First-principles data

| Compound | Symmetry | Case | expt. | Theory | Remark | Result |
|---|---|---|---|---|---|---|
| AuGaSe2 | C2 | on the lattice of AuInSe2 | - | HSE06 | - | calculated direct gap Eg,dir 1.286 eV |
| AuIn5S4Se4 | P-42m | - | - | PBEsol | - | bulk modulus B0 31 GPa |
| Y2ScPt6Pd3 | C2/m | - | - | HISS | - | volume 16.6 Å3/atom |
| CuGaW2O8 | C2/c | - | - | HSE06 | - | average nearest-neighbor distance around Ga (CN = 6) 1.990 Å |
| orthorhombic FeB4 | - | - | a = 4.579, b = 5.298, c = 2.999 Å (orthorhombic Pnnm, single crystal X-ray diffraction, on the paper's own axes) | r2SCAN | - | length of lattice vector a 4.515 Å; b lattice parameter 5.254 Å; c lattice constant 3.001 Å; calculated density 4.623 g/cc; average nearest-neighbor distance 1.755 Å; average nearest-neighbor distance around Fe (CN = 12) 2.135 Å |
| Al2NP | P3m1 | -1% biaxial strain parallel to (0001) | - | r²SCANh | - | calculated band gap 0.61 eV |
| alpha′-CoFe | - | +1.2% biaxial strain parallel to (110) | - | r2SCAN | without LO-TO splitting | maximum zone-center phonon frequency (no LO-TO splitting) 280 cm^-1 |
| Ag2GaAlO4 | I-4 | - | - | PBEsol | - | calculated direct gap Eg,dir 0.377 eV |
| YC2 | C2/m | - | YC2 (CaC2 type (C11a), body-centred tetragonal, I4/mmm): band gap = 0 eV (a metal, no gap) | HSE06 | - | calculated band gap 0.00 eV |
| Hg2Zn3S5 | R3m | - | - | PET-OMat-S (machine-learned potential) | without LO-TO splitting | maximum zone-center phonon frequency (no LO-TO splitting) 320 cm^-1 |
| CaPb2Br5Cl | Cm | - | - | HSE06 | - | calculated band gap 4.20 eV |
| Ca2OsO6 | P-3 | - | - | r2SCAN | - | static dielectric constant ε0 31.3 |
| ZrTiSe3Te | P3m1 | - | - | PBEsol+DMFT | - | largest persistent d-electron local moment in the paramagnet 0.079 Bohr magnetons; largest equal-time local magnetic moment of any d shell 1.498 Bohr magnetons; m*/m_band 1.098 |
| CdScAsSe | R3m | - | - | SevenNet-l3i5 (machine-learned potential) | - | volume 29.5 Å3/atom |
| IrO2 | P4_2/mnm | under uniaxial strain of +2% in the [110] direction, other dimensions fixed | - | HSE06 | - | DOS within ~0.2 eV of EF 0.393 states/eV per atom |
| Ga5PAs3Sb | R3m | - | - | PBEsol | - | lowest Γ-point phonon frequency excluding acoustic modes (imaginary reported as negative) 37.65 cm^-1; κl,avg (300 K) 18.92 W/m·K; in-plane (⊥ c) lattice thermal conductivity at 300 K 21.96 W/m·K; directionally averaged lattice thermal conductivity at 300 K without isotope scattering 19.27 W/m·K |
| FePtCu2 | P4mm | - | - | PBEsol | - | isotropic aggregate VP 4.855 km s⁻¹; polycrystalline shear wave velocity 2.505 km s⁻¹; Debye temperature from elastic constants 360.8 K |
| SrZnGeS4 | I-4 | - | SrZnGeS4 (orthorhombic, Fdd2): density = 3.612 g/cm³ (X-ray density) | r2SCAN | - | calculated density 3.507 g/cc; average nearest-neighbor distance 2.358 Å; length of lattice vector a 6.521 Å; c lattice constant 7.883 Å; Sr-site bond length averaged over the 4 nearest neighbours 3.068 Å |
| Fe6SnSi | P4/mmm | - | - | HISS | doubtful: the run may have ended in a false, metastable or unconverged electronic or spin state | DOS within ~0.2 eV of EF 0.303 states/eV per atom; spin polarisation of the electronic states near the Fermi level -41.38 % |
| CuPt-ordered InAlP2 | R3m | pressure: 3 GPa | In0.5Al0.5P (zincblende random alloy, F-43m): smallest direct gap = 2.6 eV (film, low-temperature optical absorption) | AK13 | - | calculated direct gap Eg,dir 2.910 eV |
| In2Al4P3As3 | P3m1 | +2% biaxial strain parallel to (0001) | - | GFN1-xTB (tight binding) | - | volume 23.8 Å3/atom |
| SrGeAs2O8 | C2/m | - | - | mTASK | - | CBM effective mass 0.56 m₀ |
| HfMoSe2Te2 | P-6m2 | - | - | rVV10+SOC | - | DOS within ~0.2 eV of EF 0.430 states/eV per atom |
| Al3InP3Sb | Pmm2 | - | - | HSE06 | - | average nearest-neighbor distance around Al (CN = 4) 2.469 Å |